First-principles data

[DFT-r2SCAN] ScZr2Zn6 (P6/mmm, no. 191): electronic density of states near the Fermi level (within about 0.2 eV) = 0.631 states/eV per atom
[DFT-PBEsol] (110)-oriented TaPd surface (P4/mmm, no. 123), film 7.9 angstroms in thickness: surface energy γ = 2.69 J/m^2
[BEEF-vdW] PdIn (Pm-3m), Hf substituting for In, 1 in 16: electronic density of states near the Fermi level (within about 0.4 eV) = 0.413 states/eV per atom
[r²SCAN+SOC] Cu2HgGeSe2Te2 (C2) (remark: doubtful: the average over energy may be far from the value at the Fermi level itself, and can even change the other way): electronic density of states near the Fermi level (within about 0.4 eV) = 0.096 states/eV per atom
[DFT-PBEsol] (100)-oriented InSbSe3 surface (Pnma, no. 62), film 5.0 angstroms in thickness: calculated energy band gap = 0.44 eV; vs lab value: bulk InSbSe3 (Pnma): band gap = 0.92 eV (optical measurement)
[AM05] AlB2-type CrB2: electronic density of states near the Fermi level (within about 0.4 eV) = 0.747 states/eV per atom, spin polarization near E_F = 44.14 %, largest atomic spin magnetic moment = 1.089 μB; vs lab value: ordered moment = 0.5 μB (for Cr, in a cycloidal order, by neutron scattering, on a very thin sample)
[PBEsol+DMFT] (100)-oriented tetragonal CrB surface, film 7.2 angstroms in thickness: maximum long-time d-shell magnetic moment in the paramagnetic phase = 2.079 μB, instantaneous d-shell moment (maximum over sites) = 2.799 μB
[DFT-HSE06] (100)-oriented GaB2As2Sb surface (Imm2, no. 44), film 7.1 angstroms in thickness: calculated minimum vertical band gap = 0.788 eV
[DFT-PBEsol] Ca2Ru2O7 (I41/amd), S substituting for O (next to 4 Ca), 1 in 28: substitutional energy = 3.64 eV
[SCAN] In3Al4As5Sb2 (Cm, no. 8), Cd at the In position (Cd_In) (site 2 of 3), 1/9 substitution (remark: doubtful: it includes the strain energy of another functional's geometry): substitutional energy = 0.89 eV
[DFT-PBEsol] PtPd14Bi (Amm2, no. 38), neutral Pd vacancy (V_Pd) (site 6 of 7), 32-site supercell, all Δμ = 0 relative to the elemental phases: defect formation enthalpy ΔH_f = 0.81 eV
[DFT-r2SCAN] Ba5LaO6 (C2/m, no. 12), neutral Ba vacancy (V_Ba) (site 2 of 3), 36-site supercell, all Δμ = 0 relative to the elemental phases: defect formation enthalpy ΔH_f = 0.99 eV